DFT results

SevenNet-l3i5 (machine-learned potential) gives hexagonal FePt₂Ni (P6̄m2) a cell volume per atom of 13.6 Å³ per atom.

DFT-PBE predicts that cubic K₂WCl₆ (Fm3̄m) (under biaxial strain of -0.5% in the (001) plane) has a cell volume per atom of 27.6 Å³ per atom.

optB88-vdW gives trigonal ordered Hg₀.₅Zn₀.₅Se₀.₅Te₀.₂₅S₀.₂₅ (P3m1) a cell volume per atom of 27.8 Å³ per atom.

PBE+D3 predicts that tetragonal Cs₂SrGeI₆ (P4/mmm) (at 1.5 gigapascals) has a cell volume per atom of 44.7 Å³ per atom.

SevenNet-0+D3(BJ) (machine-learned potential) gives rhombohedral LiNbO₃ (R3c) a cell volume per atom of 10.8 Å³ per atom. Experiment gives LiNbO3 (R3c) a volume of 10.63 Å³/atom (293 K, diffraction).

EAM (force field) gives tetragonal Fe₂Co₂Pd (I4mm) (under biaxial strain of +1.5% in the (100) plane) a cell volume per atom of 12.1 Å³ per atom.

PET-OMat-S (machine-learned potential) predicts that Ru3Ga (Fm-3m) has a cell volume per atom of 14.2 Å³ per atom.

DFT (r2SCAN) gives orthorhombic PbBi₂RuO₆ (Pmm2) (at 4 gigapascals) a cell volume per atom of 15.3 Å³ per atom.

MACE-MPA-0 (machine-learned potential) gives WMo2GeSi5 (Cm) (-3.6% uniaxial strain along [010]) a cell volume per atom of 13.5 Å³ per atom.

PET-MAD-S 1.6 (machine-learned potential) predicts that monoclinic Ag₂Cu₃InSn₂ (Pm) has a cell volume per atom of 17.9 Å³ per atom.

DFT-PBE gives cubic LaIr₂ (Fd3̄m) (under biaxial strain of -3% in the (001) plane) a cell volume per atom of 18.8 Å³ per atom. As measured, unstrained LaIr2 (Fd-3m) has a volume of 18.92 Å³/atom (diffraction).

MACE-MPA-0 (machine-learned potential) predicts that monoclinic PtNi₃Si₄ (Pm) (under biaxial strain of +1.2% in the (010) plane) has a cell volume per atom of 13.0 Å³ per atom.

DFT (r2SCAN) predicts that monoclinic RuCo₃PdSi₁₀ (Cm) (at 12 gigapascals) has a cell volume per atom of 12.7 Å³ per atom.

SevenNet-0 (machine-learned potential) gives orthorhombic LaBO₃ (Pnma) (at 1.5 gigapascals) a cell volume per atom of 12.5 Å³ per atom. Experiment gives LaBO3 (Pnma) at ambient pressure a volume of 12.52 Å³/atom (diffraction).

rigid-ion Morse (force field) gives tetragonal ordered BaZr₀.₅Ti₀.₅O₃ (P4/mmm) ([001] axis strained uniaxially by -1%) a cell volume per atom of 13.7 Å³ per atom.

optB88-vdW gives tetragonal MgSn₃O₄ (P4mm) a cell volume per atom of 18.5 Å³ per atom.